Computed values

When Al3LaB in I4mm, tetragonal is calculated with DFT (PBE), the net magnetization is 0.0 μB per atom. When ThRhI in P4/nmm, tetragonal is calculated with r2SCAN+rVV10, the net magnetization is 0.0 μB per atom. Experimentally, GaFe3Te2 (P63/mmc) has a saturation moment per atom of 0.8039 μB (hexagonal layered, 2 K, SQUID magnetometry). We ran r2SCAN+rVV10 on GaFe3Te2 in P63/mmc, hexagonal (remark: the magnetic order is undecided) and found that its net magnetization is 1.2 μB per atom. As measured, MnNiO3 (R-3) has a saturation moment per atom of 0.14 μB (ilmenite, approximate, per formula unit). We ran DFT (PBE) on ilmenite-type MnNiO3 and found that its net magnetization is 0.2 μB per atom. We ran r2SCAN+U on Ti3K2F11 in Pmm2, orthorhombic and found that its net magnetization is 0.0 μB per atom. We ran r2SCAN+rVV10 on Mn3Ag2Te4 in I-42m, tetragonal and found that its net magnetization is 0.0 μB per atom. We ran DFT (PBEsol) on Ni3U2Si in P63/mmc, hexagonal and found that its net magnetization is 0.4 μB per atom. When InZn2NaSe4 in I-4, tetragonal is calculated with r2SCAN meta-GGA, the net magnetization is 0.0 μB per atom. We ran r2SCAN meta-GGA on ordered LiIn0.5Ga0.5Te2 in I-4, tetragonal and found that its net magnetization is 0.0 μB per atom. We ran r2SCAN meta-GGA on IrSc3C4 in Immm, orthorhombic and found that its net magnetization is 0.0 μB per atom. When Zn2RaP2 in Pnma, orthorhombic is calculated with r2SCAN meta-GGA, the net magnetization is 0.0 μB per atom. When CrNiPr2O6 in P21/c, monoclinic is calculated with r2SCAN+U (remark: 4f moments left out), the net magnetization is 0.4 μB per atom. We ran r2SCAN meta-GGA on IrNaF6 in R-3, rhombohedral (remark: the magnetic order is undecided) and found that its net magnetization is 0.2 μB per atom. When ZrCuF6 in P-1, triclinic is calculated with r2SCAN+rVV10, the net magnetization is 0.0 μB per atom. We ran r2SCAN meta-GGA on Si2O5H2 in Ccc2, orthorhombic and found that its net magnetization is 0.0 μB per atom. We ran r2SCANh on WScO4 in C2/m, monoclinic and found that its net magnetization is 0.0 μB per atom.